PbWO5 [Pc] / PET-MAD-S 1.6 (machine-learned potential) (remark: without LO-TO splitting) / highest zone-center phonon 838 cm⁻¹
LiAlO2 [Pna21, No. 33] / DFT-PBEsol (remark: without LO-TO splitting) / highest zone-center phonon 806 cm⁻¹
hexagonal WSi2 [P6222], +1% biaxial strain in the (11-20) plane / PET-MAD-S 1.6 (machine-learned potential) (remark: without LO-TO splitting) / highest zone-center phonon 421 cm⁻¹; vs experimental value: WSi2 (I4/mmm): highest zone-centre phonon 450 cm⁻¹ (film, Raman scattering)
ZrS2 [Fm-3m, No. 225] / SevenNet-l3i5 (machine-learned potential) (remark: without LO-TO splitting) / highest zone-center phonon 227 cm⁻¹; vs experimental value: ZrS2 (P-3m1): highest zone-centre phonon 335 cm⁻¹ (Raman at room temperature)
InGaP2 [P3m1] / PET-MAD-S 1.6 (machine-learned potential) (remark: without LO-TO splitting) / highest zone-center phonon 352 cm⁻¹; vs experimental value: InGaP2 (alloy, F-43m): highest zone-centre phonon 372 cm⁻¹ (infrared transmission)
BiNbC2 [R3m, No. 160] / DFT (LDA) (remark: without LO-TO splitting) / highest zone-center phonon 726 cm⁻¹
A15 Mo3Pt / EAM (force field) (remark: without LO-TO splitting) / highest zone-center phonon 339 cm⁻¹
rhombohedral Bi2Se3 [R-3m], +1% biaxial strain in the (0001) plane / PBE+D3(BJ) (remark: without LO-TO splitting) / highest zone-center phonon 175 cm⁻¹; vs experimental value: unstrained Bi2Se3 (R-3m): highest zone-centre phonon 174.5 cm⁻¹ (single crystal, Raman scattering)
ScInN2 [R-3m] / DFT-PBE (remark: without LO-TO splitting) / highest zone-center phonon 563 cm⁻¹
Zr2VRu3Si3 [Amm2, No. 38] / SevenNet-0 (machine-learned potential) (remark: without LO-TO splitting) / highest zone-center phonon 415 cm⁻¹
AlCu2InO4 [P-3m1], -0.8% biaxial strain in the (0001) plane / DFT-PBEsol (remark: without LO-TO splitting) / highest zone-center phonon 753 cm⁻¹
In2NP [Pmc21, No. 26], +2% uniaxial strain along [100], other dimensions held / DFT-PBEsol (remark: without LO-TO splitting) / highest zone-center phonon 503 cm⁻¹